Calculations on ordered Ca0.2Sr0.8 (R-3m, no. 166) with PET-OMAD-S (machine-learned potential) yield a bulk modulus of 13 GPa. Calculations on F8Mn3Ni (P-42m, no. 111) with r²SCAN yield a largest spin moment on one atom of 4.622 μB. Calculations on chalcopyrite AgGaS2 (I-42d) (+3% biaxial strain in the (001) plane, other dimensions held) with PBE0@PBE yield a calculated band gap of 2.51 eV. Experimentally, unstrained AgGaS2 (I-42d) has a band gap of 2.73 eV. With PET-OMAD-S (machine-learned potential), we obtain for AsGaInSb (Pmm2, no. 25) a bulk modulus of 50 GPa. With PBE, we obtain for wurtzite aluminum nitride (P6_3mc, no. 186) a volume of 10.7 Å³ per atom. Measurements on it find a volume of 10.43 Å³/atom (diffraction). With PBE, we obtain for MnSbY (Pnma, no. 62) a formation energy of -0.54 eV per atom. Calculations on O6Sn5Zn (P4mm, no. 99) with rev-vdW-DF2 yield a volume of 17.8 Å³ per atom. With PET-OMAD-S+D3(BJ) (machine-learned potential), we obtain for AlSe4V (I-4, no. 82) (-1.2% isotropic strain within the (001) plane) a volume of 23.0 Å³ per atom. Calculations on Nb2O9Pb3Sn (Cm, no. 8) with PBEsol yield a formation energy of -1.94 eV per atom. With SevenNet-l3i5 (machine-learned potential), we obtain for AsKO4Tl2 (I-42m, no. 121) a lowest optical phonon at the zone centre (negative if imaginary) of 44.96 cm⁻¹. Calculations on GeSiCSn (P3m1) with rev-vdW-DF2 yield a density of states within about 0.4 eV of the Fermi level of 0.294 states/eV per atom. Calculations on Al2B2N3P (Pm, no. 6) with HSE06@PBE yield a calculated smallest direct gap of 2.571 eV. Calculations on Fe2Ge (P6_3/mmc, no. 194) with AM05 yield a density of states within about 0.2 eV of the Fermi level of 0.981 states/eV per atom, a spin polarisation near the Fermi level of -40.85 % and a largest spin moment on one atom of 2.253 μB. With PBEsol, we obtain for Al2InN8Sc5 (I-4m2, no. 119) a hole mass (harmonic mean over directions) of 2.248 m_e. With WC, we obtain for AlCCrTi (P-3m1, no. 164) (-2% isotropic strain within the (0001) plane) a volume of 11.9 Å³ per atom. Calculations on MoO5Sn (Pmn2_1, no. 31) with PBEsol yield a hole mass (harmonic mean over directions) of 2.915 m_e. Calculations on FeO6Sr2Te (Fm-3m, no. 225) with PBEsol (remark: doubtful) yield a density of states within about 0.2 eV of the Fermi level of 0.295 states/eV per atom and a spin polarisation near the Fermi level of -91.90 %. Calculations on GeN2OTi (Cc, no. 9) ([001], [100] shear strain component = +0.75%) with GW (G0W0 from PBE) yield a calculated band gap of 4.35 eV. With PBEsol, we obtain for B2 rubidium bromide a mean electronic relative permittivity of 2.999, a long-wavelength refractive index (mean over directions) of 1.732 and a birefringence (extraordinary less ordinary index) of 0.000. Experiment gives RbBr (Fm-3m) a refractive index of 1.553 (single crystal, at 589 nm, 298 K). Experiment gives RbBr (rock-salt, Fm-3m) an electronic permittivity of 2.33 (square of optical refractive index). Calculations on S4Se4Sn3Ti (Cm, no. 8) ([100] axis strained uniaxially by -1.5%) with PBEsol yield an energy relative to the unstrained cell of 1.123 meV/atom and a uniaxial stress, positive in tension of -0.906 GPa. With HSEsol, we obtain for epsilon-indium sulfide a calculated band gap of 1.12 eV. In the lab, In2S3 (β, I41/amd) shows a band gap of 2.1 eV (indirect). Calculations on platinum diantimonide (PtSb2) (Pa-3, no. 205) (using the AuSb2 cell parameters) with LDA yield a lowest optical phonon at the zone centre (negative if imaginary) of 69.52 cm⁻¹. With revPBE, we obtain for MoWRu4Co2 (P-6m2) (-1% biaxial strain in the (0001) plane) a density of states within about 0.2 eV of the Fermi level of 1.106 states/eV per atom, a spin polarisation near the Fermi level of 0.59 % and a largest spin moment on one atom of 1.364 μB. Calculations on O4TiV (I-4m2, no. 119) (input structure: Imm2) with r²SCAN (remark: doubtful: it includes the strain energy of another functional's geometry) yield an energy relative to the P21/c structure of 18.45 meV/atom. Calculations on F3LiV (R-3, no. 148) (under biaxial strain of +1% in the (0001) plane, other dimensions fixed) with PBEsol (remark: doubtful) yield an electron effective mass of 4.86 electron masses. With PET-OMAD-S (machine-learned potential), we obtain for BrPSbTl (R3m, no. 160) (-0.8% isotropic strain within the (0001) plane) an energy relative to the unstrained cell of 0.430 meV/atom and a mean in-plane stress, positive in tension of -0.315 GPa. With PBEsol, we obtain for BST50 (BaSrTi2O6) (Amm2, no. 38) (at 6 gigapascals) a volume of 11.8 Å³ per atom. Calculations on Ge2O6Zr (C222, no. 21) (using the TiGe2O6 cell parameters) with HSEsol yield a calculated band gap of 5.87 eV. With MACE-MPA-0 (machine-learned potential), we obtain for TbCd2Ga (Fm-3m) a lowest optical phonon at the zone centre (negative if imaginary) of 92.99 cm⁻¹. Calculations on tetragonal WSi2 (I4/mmm) (-2.4% biaxial strain in the (001) plane, other dimensions held) with PBE yield a lowest optical phonon at the zone centre (negative if imaginary) of 283.6 cm⁻¹. With TPSS, we obtain for rutile-type vanadium(II) fluoride (-0.5% isotropic strain within the (001) plane) a calculated band gap of 0.97 eV. Calculations on F9Fe2NaSn (C2/c, no. 15) with r²SCAN yield a magnetic moment of 0.00 μB per atom.